DFT results

[DFT (PBEsol)] Li₃Pb [Fm3̄m, no. 225], r2SCAN structure: average Fermi velocity = 8.56 ×10⁵ m/s
[r²SCAN-D4//ωB97X-D3(BJ)] gas-phase electron–MgH(NH₂) collision process yielding the Mg(NH₂)⁺ fragment ion, a neutral H atom and 2 free electrons (remark: not checked against measurements): thermochemical reaction threshold ΔE(0 K) = 10.03 eV
[r²SCAN ΔSCF on r²SCAN+rVV10 geometries] bare α-Al2O3(0001), surface Al atom (bonded to 3 O, and to F of the adsorbate; 0.2 Å above the adsorbate-free surface's top heavy atom) beside reacted SiMe3F (split into C2H6FSi (on Al and O) and CH3 (on Al)), coverage 0.73 per nm² (remark: its lab check passed, but had no case like this; other products may be lower): Al 2p3/2 relative binding energy (substrate line set to zero) = 0.28 eV, ΔBE_initial(Al 2p3/2) vs. substrate peak = -0.20 eV, ΔBE_final(Al 2p3/2) vs. substrate peak = 0.48 eV
[HSE06 on r²SCAN geometries] amorphous In-Zn oxide (In:Zn = 1:3), In atom (neighbours O at 2.08, 2.13 and 2.13 Å; nearest metal Zn at 2.78 Å; 2.13 Å from the defect) with the most spin in its sphere at an O vacancy holding one H (charge 0; as H on metal; the missing O was bonded to 2 In and 2 Zn; nearest metals Zn at 2.0 Å, In at 2.1 Å, In at 2.4 Å, Zn at 3.0 Å and Zn at 3.1 Å) (remark: a learned potential made the glass; this form is never the stable one in HSE06): s-like net spin within the atom's PAW radius = 0.168 electrons, p-projected spin density integrated over the atomic PAW sphere = 0.100 electrons, d-orbital spin population in the atom's PAW sphere = 0.000 electrons
[rev-vdW-DF2] SiHF on the mixed nickel/silicon-terminated NiSi (111) surface: adsorbate net charge from Bader charge analysis = 0.00 e, adsorption-induced work function change at a coverage of one adsorbate per 1.16 nm² = 0.21 eV, maximum harmonic vibrational wavenumber of the adsorbate = 2092 cm⁻¹
[HSE06-D3(BJ) on r²SCAN+rVV10 geometries] a 5-layer stack of BN in Ab Ca Bc Ab Ba stacking, sites lettered from the bottom, anions in capitals (remark: not checked against measurements): electrostatic potential offset between vacuum plateaus (top minus bottom) = -349.9 mV, OOP 2D polarization (positive when pointing up) = -3.098 pC/m
[PBEsol on HSE06 geometries] amorphous SiO₂/amorphous InGaZnO₄ heterostructure, model's only In atom bonded to seven O in the amorphous InGaZnO4 in a stack (remark: atoms' shifts narrowly missed their lab check; one small model of the interface): initial-state In 3d binding energy minus the mean value inside amorphous InGaZnO₄ = 0.01 eV
[DFT-LDA] wurtzite-structure AlN with 25% of its cation sites occupied by La, stress-free, one quasi-random Al36La12N48 cell (remark: the same calculation in r2SCAN+rVV10 missed its lab check): optical dielectric constant normal to the c-axis = 6.13, extraordinary component of the high-frequency dielectric tensor, E ∥ c = 6.17
[r²SCAN+rVV10] vacuum-separated Hf₀.₅Zr₀.₅O₂ (011) slab containing 8 cation planes and constructed from the non-centrosymmetric orthorhombic structure (space group Pca2_1), polar axis c, Hf and Zr in alternate planes, with 5 H2O taken up on each face per 37 Å² cell (remark: not checked against measurements; includes the effect of the field from its faces' net charge): slab energy in excess of the bulk crystal and free H₂O at 0 K, divided by the total area of both surfaces = -0.634 J m-2, energy measured from the monoclinic (P21/c) bulk and a reservoir of free H₂O at 0 K = -146.6 meV per cation
[DFT (PBEsol)] bare AlN(10-10), band of the rock of CH3 bonded to Si (mixed with the rock of CH3 bonded to Al and Si; the 2nd highest in wavenumber of 3 such; 2 modes per cell) at the reacting site after the step SiMe3(NMe2) → SiMe3* + NMe2*, 0.9 nm² cell (remark: the product may have lower forms): intensity-weighted average harmonic wavenumber = 800 cm⁻¹
[rev-vdW-DF2//r²SCAN+rVV10] methyl-terminated amorphous SiO₂ with residual OH (2.8 Si-CH₃ and 1.4 OH per nm²), a model of SiOCH, reaction Ru(dmbd)(CO)3 → Ru(dmbd)(CO)2* + CO (Ru(dmbd)(CO)3 = tricarbonyl(2,3-dimethylbutadiene)ruthenium), 1.45 nm² cell (remark: not checked against measurements; one patch of a glass that a learned potential made; the slab may have a lower form): reaction energy before product desorption, relative to the separated reactants = 0.77 eV, net reaction energy with reactants and products at infinite separation = 1.13 eV, byproduct desorption energy, E_des = 0.36 eV
[r2SCAN meta-GGA] B2 ScZn: lattice parameter a = 3.331 Å; vs experimental value: a = 3.35 Å (diffraction)
[r²SCAN+rVV10] tetragonal (P42/nmc) Hf0.5Zr0.5O2 with B on 12.5% of the cation sites and compensating vacancies on 3.12% of the O sites, stress-free, one quasi-random Hf14Zr14B4O62 cell (remark: not checked against measurements; the tetragonal cell is distorted, and is tetragonal only on average; the cell is held, and may deform if free): ε_∞ (mean) = 4.69
[PBEsol on rescaled r²SCAN geometries (VASP)] GaP [F-43m], As on P's site at the antiphase boundary on (110), after sliding sideways from the ideal structure, charge 0, relative to its site in the bulk (remark: not checked against measurements; the reference site may not be converged): site energy ΔE with a coordination shell of 1 P and 3 Ga, 1.0 Å from the central plane of the planar defect = 0.026 eV, E_seg (2.9 Å from the fault midplane, coordinated by 4 Ga) = 0.032 eV, E_seg (4.8 Å from the fault midplane, coordinated by 4 Ga) = -0.008 eV
[HSE06 hybrid DFT] W₂N [I4₁/amd, no. 141], r2SCAN structure (remark: the lattice has imaginary phonons at 295 K in one or more functionals): resistivity–mean free path product for transport along a, constant-λ approximation = 8.30 ×10⁻¹⁶ Ω m², (ρ₀λ)_c, constant mean free path = 10.8 ×10⁻¹⁶ Ω m², resistivity scaling figure of merit ρλ (constant-λ approximation, from orientation-averaged σ) = 8.99 ×10⁻¹⁶ Ω m²
[r²SCAN+rVV10//rev-vdW-DF2] dissociation of adsorbed AlH(CH₃)F into adsorbed AlHF and CH₃ on the Al-terminated Al₃Ta(110) surface (remark: this method puts whole depositions too far uphill): reaction energy relative to isolated adsorbed species, without coadsorbate interactions = 0.92 eV
[transition-state theory on optB88-vdW//r²SCAN+rVV10 (no better than guessing on published processes)] bare Cu(111) versus amorphous SiO2 with 4.1 OH per nm², initial uptake of bis(cyclopentadienyl)dimethylhafnium after the inhibitor bis(dimethylamino)dimethylsilane (100 Pa; a layer with a one-molecule gap in each cell wherever it stays), precursor at 10 Pa (remark: r2SCAN+rVV10 missed its lab check on sticking probabilities; first steps on ideal surfaces, not a film's selectivity; one patch of a glass that a learned potential made; the limits are for a further step that takes 1 s or no time; the slab has a lower form; this approach missed its lab check on selectivity; uptake on Cu(111) may be too high; uptake on SiO2 is rough): lower bound on log10(r_uptake on Cu(111) / r_uptake on SiO₂) at 150 °C = -9.0, lower bound on log10(r_uptake on Cu(111) / r_uptake on SiO₂) at 250 °C = -7.6, lower bound on log10(r_uptake on Cu(111) / r_uptake on SiO₂) at 350 °C = -6.4, upper limit of the log10 uptake-rate ratio Cu(111)/SiO₂ at 150 °C = -3.3, upper limit of the log10 uptake-rate ratio Cu(111)/SiO₂ at 250 °C = -2.7, upper limit of the log10 uptake-rate ratio Cu(111)/SiO₂ at 350 °C = -2.3
[detailed balance with unit sticking on r²SCAN+rVV10//rev-vdW-DF2] WI4 adsorbed on Si-terminated tetragonal WSi2(112) (remark: the same calculation in rev-vdW-DF2 missed its lab check on binding energies; the surface itself rearranges; some starts fell apart, so it may be short-lived): common logarithm of the desorption rate coefficient k_des in s⁻¹ at 200 °C = -21.1, common logarithm of the desorption rate coefficient k_des in s⁻¹ at 300 °C = -14.3, common logarithm of the desorption rate coefficient k_des in s⁻¹ at 400 °C = -9.5
[r²SCAN+rVV10//rev-vdW-DF2] the reaction Al(CH3CH(CH2)CH3)(EtCp)* → Al(CH3CH(CH2)CH3)* + (EtCp)* on Al-terminated RuAl(100) (remark: this method puts whole depositions too far uphill): reaction energy relative to isolated adsorbed species, without coadsorbate interactions = 0.60 eV
[PBE0-D4//rev-vdW-DF2] solid Ag(C10H10F7O2)(PEt3) (C10H10F7O2 has SMILES CC(C)(C)C(=O)C=C([O-])C(F)(F)C(F)(F)C(F)(F)F), molecular crystal, space group Pbcn, 8 formula units per primitive cell (remark: the same calculation in rev-vdW-DF2 missed its lab check on differences between like compounds; melting and decomposition are ignored; this method overstates metal-organics' vapor pressures, on average over tenfold; a very soft mode may overstate the entropy and pressure): decimal logarithm of the saturated vapour pressure in Pa at 25 °C = -2.0, decimal logarithm of the saturated vapour pressure in Pa at 100 °C = 2.3, decimal logarithm of the saturated vapour pressure in Pa at 150 °C = 4.3, decimal logarithm of the saturated vapour pressure in Pa at 200 °C = 5.8, temperature giving 1 Torr saturation vapor pressure over the solid = 370 K
[scalar-relativistic r²SCAN] an isolated pair of neutral Fe and Pt atoms, lowest electronic state found: energy of the highest occupied orbital at an internuclear distance of 0.7 Å = -4.67 eV, energy of the highest occupied orbital at an internuclear distance of 0.8 Å = -4.51 eV, energy of the highest occupied orbital at an internuclear distance of 0.9 Å = -4.45 eV, energy of the highest occupied orbital at an internuclear distance of 1 Å = -4.34 eV, energy of the highest occupied orbital at an internuclear distance of 1.1 Å = -4.15 eV, energy of the highest occupied orbital at an internuclear distance of 1.2 Å = -4.05 eV
[HISS + transition-state theory with a kT/h prefactor] V_O defect in the interface region of a-Al₂O₃ on a-InGaZnO₄, 1.6 Å into the amorphous InGaZnO4 from interface 2, total charge 0, reaction: the O vacancy + H2 → 2 H on its cations (remark: one path at one site in one model; not checked against measurements): log₁₀ of the forward reaction rate (s⁻¹) including zero-point energy at 125 °C = -3.7, log₁₀ of the forward reaction rate (s⁻¹) including zero-point energy at 400 °C = 3.3, log10 k_r (s⁻¹, ZPE-corrected, T = 125 °C) = 0.1, log10 k_r (s⁻¹, ZPE-corrected, T = 400 °C) = 5.5
[DFT (PBEsol)] wurtzite Al0.83Sc0.17N with Lu on 12.5% of the cation sites, stress-free, one quasi-random Al34Sc8Lu6N48 cell, uniform polarization reversal through the layered hexagonal structure (remark: not checked against measurements): energy barrier for polarization reversal = 91.1 meV per formula unit, reaction energy of polarization switching, E_final − E_initial, without dopant rearrangement = -0.5 meV per formula unit, spontaneous polarisation along c, taken as half the switched charge = 110.6 μC/cm²
[r²SCAN with half a core hole] amorphous InGaZnO₄ generated with a cooling rate of 3 K/ps, O atom (neighbours Ga at 1.78 Å (which has 4 O), Zn at 2.02 Å (4 O), In at 2.18 Å (5 O); 2.22 Å from the defect) at an O vacancy (charge +2; the missing O was bonded to 2 In and 1 Ga; nearest metals In at 2.5 Å, In at 2.6 Å, Ga at 2.6 Å, Ga at 3.2 Å and Zn at 3.2 Å), 1 eV broadening, energy scale calibrated to ZnO's measured peak (remark: not checked against measurements; a learned potential made the glass): O K-edge absorption intensity at the top of peak 1 of 3 (as a cross section) = 0.98 Mb, σ_peak (O K-edge, 2nd of 3 peaks) = 1.00 Mb, O K-edge XANES peak cross-section (peak 3 of 3) = 0.56 Mb